Calculated properties

AgCu2Sn in Pmn2_1, orthorhombic | LAK | density of states N(E) averaged over approximately EF ± 0.2 eV: 0.267 states/eV per atom
BiO6Sr2Ti in P4/mmm, tetragonal | DFT (PBEsol) (remark: doubtful) | density of states N(E) averaged over approximately EF ± 0.2 eV: 0.082 states/eV per atom
β-As2Ni, (001) biaxial strain, ε = -1.6% | LDA+SOC | density of states N(E) averaged over approximately EF ± 0.2 eV: 0.378 states/eV per atom
HfMoN2 in P-3m1, trigonal, (10-10) biaxial strain, ε = -2% | DFT (PBE) | density of states N(E) averaged over approximately EF ± 0.2 eV: 0.304 states/eV per atom | E_strained − E_unstrained: 18.23 meV per atom | average in-plane stress (σxx + σyy)/2 (tensile > 0): -13.35 GPa
NiSi2 in Fm-3m, cubic | rSCAN | density of states N(E) averaged over approximately EF ± 0.2 eV: 0.272 states/eV per atom | average band velocity magnitude at EF: 6.678 10⁵ m/s
Cu4PAs in P4mm | DFT-LDA | density of states N(E) averaged over approximately EF ± 0.2 eV: 0.322 states/eV per atom
Cd2S3Sn2Te, isolated sheet, with the lattice vectors of Sn2Ge2S3Te | rev-vdW-DF2 | density of states N(E) averaged over approximately EF ± 0.2 eV: 0.136 states/eV per atom
Ge3Si2Sn in P3m1, trigonal, pressure: 1 GPa | DFT (PBEsol) | density of states N(E) averaged over approximately EF ± 0.2 eV: 0.065 states/eV per atom
CMoNZr in P3m1, trigonal, +3% axial strain along [0001] at fixed cross-section | DFT-LDA | density of states N(E) averaged over approximately EF ± 0.2 eV: 0.654 states/eV per atom | average band velocity magnitude at EF: 3.335 10⁵ m/s | E_strained − E_unstrained: 16.94 meV per atom | axial stress under uniaxial loading (tensile positive): 16.10 GPa
AlB2Mo2 in Cmmm, orthorhombic, with the lattice vectors of Mn2AlB2 | AM05 | density of states N(E) averaged over approximately EF ± 0.2 eV: 0.297 states/eV per atom
monoclinic TaTe2 in C2/m, monoclinic, -4.5% axial strain along [100] at fixed cross-section | DFT-LDA | density of states N(E) averaged over approximately EF ± 0.2 eV: 0.348 states/eV per atom
S3SeWZr in P3m1, trigonal, (0001) biaxial strain, ε = -2.4% | PBE+D3(BJ) (remark: doubtful) | density of states N(E) averaged over approximately EF ± 0.2 eV: 0.224 states/eV per atom
LaPt5 in P6/mmm, hexagonal | DFT (PBE) (remark: doubtful) | density of states N(E) averaged over approximately EF ± 0.2 eV: 0.631 states/eV per atom
Hf3N4Zr in C2/m, monoclinic, [010] axis strained uniaxially by +3% | SCAN | density of states N(E) averaged over approximately EF ± 0.2 eV: 0.305 states/eV per atom
BiCuLi2 in Fm-3m, cubic, pressure: 4 GPa | WC | density of states N(E) averaged over approximately EF ± 0.2 eV: 0.319 states/eV per atom | average band velocity magnitude at EF: 7.654 10⁵ m/s
Co3Pd in Imm2, orthorhombic, (010) biaxial strain, ε = -2.4% | DFT (PBEsol) | density of states N(E) averaged over approximately EF ± 0.2 eV: 0.892 states/eV per atom | average band velocity magnitude at EF: 3.340 10⁵ m/s | spin polarization near EF: -69.56 % | largest atomic spin magnetic moment: 1.718 Bohr magnetons | E_strained − E_unstrained: 21.64 meV per atom | average in-plane stress (σxx + σyy)/2 (tensile > 0): -13.04 GPa
WSiC2 in R3m | DFT (PBEsol) | density of states N(E) averaged over approximately EF ± 0.2 eV: 0.401 states/eV per atom | average band velocity magnitude at EF: 3.432 10⁵ m/s | Drude plasma energy ħω_p averaged over directions: 3.596 eV | ab-plane unscreened plasma frequency: 3.879 eV | Drude ħω_p (c-axis component): 2.949 eV | ρ × λ (directional average): 15.44 10⁻¹⁶ Ω m²
NiPtTe2 in P-3m1, trigonal | DFT-LDA | density of states N(E) averaged over approximately EF ± 0.2 eV: 0.642 states/eV per atom
Hf2VNbN4 in P-6m2, on the lattice of Hf2TaNbN4 | r2SCAN meta-GGA | density of states N(E) averaged over approximately EF ± 0.2 eV: 0.452 states/eV per atom
Fe2Ta in Fd-3m, cubic, with the lattice vectors of ZrFe2 | DFT (PBEsol) (remark: doubtful) | density of states N(E) averaged over approximately EF ± 0.2 eV: 1.250 states/eV per atom
Ge5Pb2Si3 in I-4m2, tetragonal | DFT (PBEsol) | density of states N(E) averaged over approximately EF ± 0.2 eV: 0.101 states/eV per atom
Mn5Pd3Pt2 in P2/m, monoclinic, +3.6% biaxial strain parallel to (010), zero out-of-plane strain | DFT (PBE) | density of states N(E) averaged over approximately EF ± 0.2 eV: 0.406 states/eV per atom | spin polarization near EF: -31.62 % | largest atomic spin magnetic moment: 4.010 Bohr magnetons | E_strained − E_unstrained: 35.96 meV per atom | average in-plane stress (σxx + σyy)/2 (tensile > 0): 9.781 GPa
CuO2Sn, isolated sheet | PBE+D3(BJ)+U (remark: doubtful) | density of states N(E) averaged over approximately EF ± 0.2 eV: 0.243 states/eV per atom
NbO6Pb2Ti in Pmm2, orthorhombic | DFT-LDA | density of states N(E) averaged over approximately EF ± 0.2 eV: 0.240 states/eV per atom
WCu in P4/nmm | LAK | density of states N(E) averaged over approximately EF ± 0.2 eV: 0.485 states/eV per atom | average band velocity magnitude at EF: 4.218 10⁵ m/s
GePt2Si in Pmn2_1, orthorhombic, shear strain of +2.4% between the [001] and [100] directions | DFT (PBEsol) | density of states N(E) averaged over approximately EF ± 0.2 eV: 0.238 states/eV per atom | E_strained − E_unstrained: 2.481 meV per atom | tangential stress: 2.111 GPa
AlAsFeMn in P2_1, monoclinic, [100] axis strained uniaxially by +2% | LAK | density of states N(E) averaged over approximately EF ± 0.2 eV: 0.438 states/eV per atom | spin polarization near EF: -6.13 % | largest atomic spin magnetic moment: 2.867 Bohr magnetons
PdSi in I-4m2, tetragonal | DFT (PBE) | density of states N(E) averaged over approximately EF ± 0.2 eV: 0.558 states/eV per atom
AgAl in Cmmm, orthorhombic, pressure: 5 GPa | DFT (PBEsol) | density of states N(E) averaged over approximately EF ± 0.2 eV: 0.259 states/eV per atom | average band velocity magnitude at EF: 10.35 10⁵ m/s
CN2Ta6 in P312, trigonal, +1.6% biaxial strain parallel to (10-10), zero out-of-plane strain | r²SCAN+rVV10 | density of states N(E) averaged over approximately EF ± 0.2 eV: 0.296 states/eV per atom
MnNbRu2 in Fm-3m, cubic | DFT-LDA | density of states N(E) averaged over approximately EF ± 0.2 eV: 0.790 states/eV per atom | average band velocity magnitude at EF: 3.348 10⁵ m/s | spin polarization near EF: 62.60 % | largest atomic spin magnetic moment: 3.299 Bohr magnetons
CaGe2Mn2 in I4/mmm, tetragonal | vdW-DF2 | density of states N(E) averaged over approximately EF ± 0.2 eV: 0.530 states/eV per atom | spin polarization near EF: -32.45 % | largest atomic spin magnetic moment: 2.423 Bohr magnetons; vs expt.: ordered moment 2.67 μB (for Mn, 2 K, neutron powder diffraction)